DFT results

At the revPBE level, TiHf2C2N (P3m1, #156) shows an enthalpy of formation of -1.17 eV atom⁻¹.

At the r²SCAN level, Zr4Al3C6 (P6_3/mmc, #194) (remark: doubtful: it includes the strain energy of another functional's geometry) shows an enthalpy of formation of -0.80 eV atom⁻¹.

At the GGA-PBE level, NaBrF6 (R-3, #148) (remark: doubtful: it includes the strain energy of another functional's geometry) shows an enthalpy of formation of -1.46 eV atom⁻¹.

According to PBE+U, EuNd2Se4 (I-42d) has an enthalpy of formation of -2.21 eV atom⁻¹.

In the lab, FeCo2Ge (Fm-3m) shows a formation enthalpy of -46 kJ/mol, or -0.12 eV per atom (give or take 0.022, at 298 K, by direct synthesis calorimetry). At the vdW-DF-cx level, full-Heusler FeCo2Ge (remark: doubtful: it includes the strain energy of another functional's geometry) shows an enthalpy of formation of -0.14 eV atom⁻¹.

At the DFT-LDA level, TaMnPtAl (F-43m, #216) shows an enthalpy of formation of -0.40 eV atom⁻¹.

According to PET-MAD-S 1.6 (machine-learned potential), Nb2TaN3 (C2/m, #12) has an enthalpy of formation of -1.14 eV atom⁻¹.

Experiment gives CoAl2O4 (Fd-3m) a formation enthalpy of -1948.9 kJ/mol (298 K). At the GGA-PBEsol level, CoAl2O4 (Fd-3m) (remark: not the ground state) shows an enthalpy of formation of -2.39 eV atom⁻¹.

According to PBE+U, MnWO3F2 (Cmcm) has an enthalpy of formation of -2.51 eV atom⁻¹.

According to MACE-MPA-0 (machine-learned potential), LaIBr (P-3m1, #164) (ordering with P-3m1 symmetry, 25% of pairs unlike) (remark: doubtful: it includes the strain energy of another functional's geometry) has an enthalpy of formation of -1.77 eV atom⁻¹.

According to TPSS, In4AlP4Bi (Cm, #8) (remark: doubtful: it includes the strain energy of another functional's geometry) has an enthalpy of formation of -0.16 eV atom⁻¹.

At the PET-OMat-S (machine-learned potential) level, ZnRhP2 (R3m, #160) shows an enthalpy of formation of -0.16 eV atom⁻¹.